Computed values

At the r2SCAN+rVV10 level, Pb15CuS48 (Cm) (remark: the magnetic order is undecided) shows a maximum on-site magnetic moment of 0.38 Bohr magnetons, a μ_0M_s of 0.01 T and an energy by which FM order is favored over the best competing order of -1 meV per magnetic atom. At the DFT (r2SCAN) level, BaCoO3 (C2/m) shows a maximum on-site magnetic moment of 0.80 Bohr magnetons, a μ_0M_s of 0.18 T and an energy by which FM order is favored over the best competing order of 4 meV per magnetic atom. When BaCoO3 (hexagonal, chains of face-sharing CoO6 octahedra, P63/mmc) is measured, the ordered moment is 0.53 μB (for Co, neutron powder diffraction). At the DFT (r2SCAN) level, VFe3Ni12 (P4/mmm) (remark: the magnetic order is undecided) shows a maximum on-site magnetic moment of 3.24 Bohr magnetons, a μ_0M_s of 0.00 T, a magnitude of the spin polarization at the Fermi level of 0.00 % and an energy by which FM order is favored over the best competing order of -2 meV per magnetic atom. According to hybrid DFT (HSE06), orthorhombic CoCrO4 (Cmcm) has a maximum on-site magnetic moment of 2.61 Bohr magnetons, a μ_0M_s of 0.00 T and an energy by which FM order is favored over the best competing order of -3 meV per magnetic atom. At the DFT (r2SCAN) level, trigonal Ni7Cu2 (P-3m1) (remark: the magnetic order is undecided) shows a maximum on-site magnetic moment of 0.81 Bohr magnetons, a μ_0M_s of 0.59 T, a magnitude of the spin polarization at the Fermi level of 70 % and an energy by which FM order is favored over the best competing order of 0.0 meV per magnetic atom. At the hybrid DFT (HSE06) level, monoclinic Li16NiFe8B7O32 (C2) (remark: the magnetic order is undecided) shows a maximum on-site magnetic moment of 3.80 Bohr magnetons, a μ_0M_s of 0.06 T and an energy by which FM order is favored over the best competing order of -60 meV per magnetic atom. According to DFT (r2SCAN), tetragonal Co4Zn (I4/m) has a maximum on-site magnetic moment of 1.86 Bohr magnetons, a μ_0M_s of 1.44 T, a magnitude of the spin polarization at the Fermi level of 54 % and an energy by which FM order is favored over the best competing order of 160 meV per magnetic atom. According to DFT (r2SCAN), cubic MgZr63 (Im-3m) (remark: the magnetic order is undecided) has a maximum on-site magnetic moment of 0.33 Bohr magnetons, a μ_0M_s of 0.01 T and a magnitude of the spin polarization at the Fermi level of 4 %. At the r2SCAN+U level, CaMn(CO3)2 (R-3) shows a maximum on-site magnetic moment of 4.30 Bohr magnetons, a μ_0M_s of 0.00 T and an energy by which FM order is favored over the best competing order of -2 meV per magnetic atom. According to r2SCAN0, Sr23Hf4VO32 (Cmmm) (remark: the magnetic order is undecided) has a maximum on-site magnetic moment of 2.44 Bohr magnetons and a μ_0M_s of 0.03 T. At the DFT (r2SCAN) level, tetragonal MnCoAl5 (P4/mmm) (remark: the magnetic order is undecided) shows a maximum on-site magnetic moment of 3.48 Bohr magnetons, a μ_0M_s of 0.39 T, a magnitude of the spin polarization at the Fermi level of 6 % and an energy by which FM order is favored over the best competing order of 2 meV per magnetic atom. According to r2SCAN+rVV10, triclinic Ba15FeP48 (P1) (remark: the magnetic order is undecided) has a maximum on-site magnetic moment of 3.25 Bohr magnetons, a μ_0M_s of 0.03 T and an energy by which FM order is favored over the best competing order of 0.0 meV per magnetic atom.